Simulation summary

orthorhombic CTe₂ in Cmce
functional: r²SCAN+rVV10
average volume per atom: 33.6 Å3/atom

cubic Sc₂Ti₂O₇ in Fd-3m
functional: r²SCAN
average volume per atom: 10.8 Å3/atom

hexagonal He in P6₃/mmc
functional: LDA
average volume per atom: 10.2 Å3/atom

trigonal YLuN₂ in P-3m1, at 12 gigapascals
functional: PBEsol
average volume per atom: 12.8 Å3/atom

trigonal NaCu₄S₄ in P-3m1
functional: r²SCAN
average volume per atom: 16.7 Å3/atom

hexagonal Ba₃Ta₂O₃S₄ in P6₃
functional: SevenNet-0 (machine-learned potential)
average volume per atom: 24.2 Å3/atom

TaO2 in P21/c
functional: r²SCAN
average volume per atom: 11.7 Å3/atom
experiment: TaO2 (I41/a): volume = 11.31 Å³/atom (diffraction)

Al2GaP2As in I4mm, +0.5% biaxial strain in the (110) plane
functional: GFN1-xTB (tight binding)
average volume per atom: 17.6 Å3/atom

rhombohedral Si₃Ge₆C in R3m
functional: r²SCAN
average volume per atom: 19.8 Å3/atom

C6H22Br4N2Sn in P-1, at 2 GPa
functional: HSE06+D3(BJ)
average volume per atom: 10.1 Å3/atom

RuO2 in P42/mnm, +1% biaxial strain in the (110) plane
functional: r²SCAN
average volume per atom: 10.6 Å3/atom
experiment: unstrained RuO2 (P42/mnm): volume = 10.45 Å³/atom (diffraction)

TiAl3-type VPt₃, uniaxially strained by -2% along [001]
functional: SevenNet-0 (machine-learned potential)
average volume per atom: 15.0 Å3/atom
experiment: unstrained VPt3 (I4/mmm): volume = 14.58 Å³/atom (diffraction)

Zr4P3O in Cmmm
functional: PBEsol
average volume per atom: 16.5 Å3/atom

Sc4SiGeO10 in I-4m2
functional: PBEsol
average volume per atom: 12.7 Å3/atom

rhombohedral SrPbO₃ in R-3c
functional: LAK
average volume per atom: 15.3 Å3/atom
experiment: SrPbO3 (Pnma): volume = 14.54 Å³/atom (diffraction)

orthorhombic CoFe in Pmma
functional: PET-OMat-S (machine-learned potential)
remark: not the ground state
average volume per atom: 10.1 Å3/atom
experiment: CoFe (Pm-3m): volume = 11.66 Å³/atom (diffraction)